zinc-blende Sn₀.₅Si₀.₅ / PET-OMAD-S (machine-learned potential) / volume 26.9 Å³/atom
ordered Zr₀.₅Hf₀.₅C (P6̄m2) / PW91 / volume 12.8 Å³/atom
lithium fluoride (LiF) / DFT-PBEsol / volume 8.0 Å³/atom; vs measured: volume 8.17 Å³/atom (diffraction)
SnGaSrH (P3m1), (0001) in-plane biaxial strain of +0.8% / DFT-PBEsol / volume 21.5 Å³/atom; vs measured: unstrained SnGaSrH (P3m1): volume 22.59 Å³/atom (diffraction)
aluminum antimonide (AlSb), uniaxial [110] strain of +1.5% / rSCAN / volume 29.8 Å³/atom; vs measured: unstrained AlSb (F-43m): volume 28.86 Å³/atom (diffraction)
indium phosphide (InP), uniaxial [001] strain of +1.5% / GFN1-xTB (tight binding) / volume 26.8 Å³/atom; vs measured: unstrained InP (F-43m): volume 25.27 Å³/atom (diffraction)
palladium (Pd), (001) in-plane biaxial strain of +1.5% / DFT-PBEsol / volume 14.6 Å³/atom; vs measured: unstrained Pd (Fm-3m): volume 14.71 Å³/atom (diffraction)
Ti₃TaC₄ (Pm3̄m) / DFT-PBE / volume 10.5 Å³/atom
sodium (Na) (Im3̄m) / PET-OMat-S (machine-learned potential) / volume 36.9 Å³/atom; vs measured: volume 37.71 Å³/atom (5 K, diffraction)
α-tin, (110) in-plane biaxial strain of +0.75% / PW91 / volume 37.2 Å³/atom; vs measured: unstrained Sn (Fd-3m): volume 34.19 Å³/atom (diffraction)
In₂Ca (P6₃/mmc) / MACE-MPA-0 (machine-learned potential) / volume 27.2 Å³/atom
Hf₂CN (P4/mmm) / DFT-PBE / volume 12.2 Å³/atom
MgSr₃O₄ (Pm3̄m) / DFT-r2SCAN / volume 15.8 Å³/atom
zinc-blende boron phosphide / WC / volume 11.6 Å³/atom; vs measured: volume 11.77 Å³/atom (diffraction)
aluminum (Al), (111) in-plane biaxial strain of +0.8% / DFT (LDA) / volume 15.9 Å³/atom; vs measured: unstrained Al (Fm-3m): volume 16.41 Å³/atom (diffraction)
Cu₂BaS₂ (I4/mmm), (001) in-plane biaxial strain of -3% / PET-MAD-S 1.6 (machine-learned potential) / volume 18.3 Å³/atom; vs measured: unstrained Cu2BaS2 (Pnma): volume 19.67 Å³/atom (diffraction)
In3GaN4 (P-4m2) / DFT (LDA) / volume 14.0 Å³/atom
cubic diamond (carbon) / DFT-PBE / volume 5.7 Å³/atom; vs measured: volume 5.67 Å³/atom (313 K, diffraction)
BeCd3Te4 (P-43m) / DFT-PBEsol / volume 30.8 Å³/atom
GaAlP2 (P3m1), at 8 GPa / GFN1-xTB (tight binding) / volume 20.0 Å³/atom
Pb₃Ca (Pm3̄m) / DFT-PBE / volume 30.5 Å³/atom; vs measured: volume 29.25 Å³/atom (diffraction)
InNaSe₂ (R3̄m) / DFT-PBEsol / volume 23.8 Å³/atom; vs measured: volume 23.79 Å³/atom (diffraction)
AlB₃N₄ (P4̄3m) / TPSS / volume 7.1 Å³/atom
NaCl-type yttrium monosulfide, uniaxial [110] strain of -1% / DFT-PBEsol / volume 20.3 Å³/atom; vs measured: unstrained YS (Fm-3m): volume 20.65 Å³/atom (diffraction)
gold (Au), 1.5 GPa / EAM (force field) / volume 16.8 Å³/atom; vs measured: Au (Fm-3m) at ambient pressure: volume 16.88 Å³/atom (293 K, diffraction)
WC-type molybdenum phosphide, 2 GPa / vdW-DF-C09 / volume 14.2 Å³/atom; vs measured: MoP (P-6m2) at ambient pressure: volume 14.35 Å³/atom (diffraction)
Mg₂HgS₃ (P3m1) / DFT (LDA) / volume 22.8 Å³/atom
gallium antimonide (GaSb), uniaxial [001] strain of +3% / DFT-PBEsol / volume 28.8 Å³/atom
Pb₃Al (Pm3̄m) / rSCAN / volume 28.5 Å³/atom
cubic aluminum phosphide, (110) in-plane biaxial strain of +0.8% / WC / volume 20.7 Å³/atom
zinc-blende GaAs (F-43m), at 2 GPa / Tersoff (force field) / volume 22.0 Å³/atom; vs measured: GaAs (F-43m) at ambient pressure: volume 22.59 Å³/atom (diffraction)
alpha-germanium telluride (R3m), (0001) in-plane biaxial strain of -2.4% / DFT-PBE / volume 27.2 Å³/atom; vs measured: unstrained GeTe (Fm-3m): volume 27.27 Å³/atom (diffraction)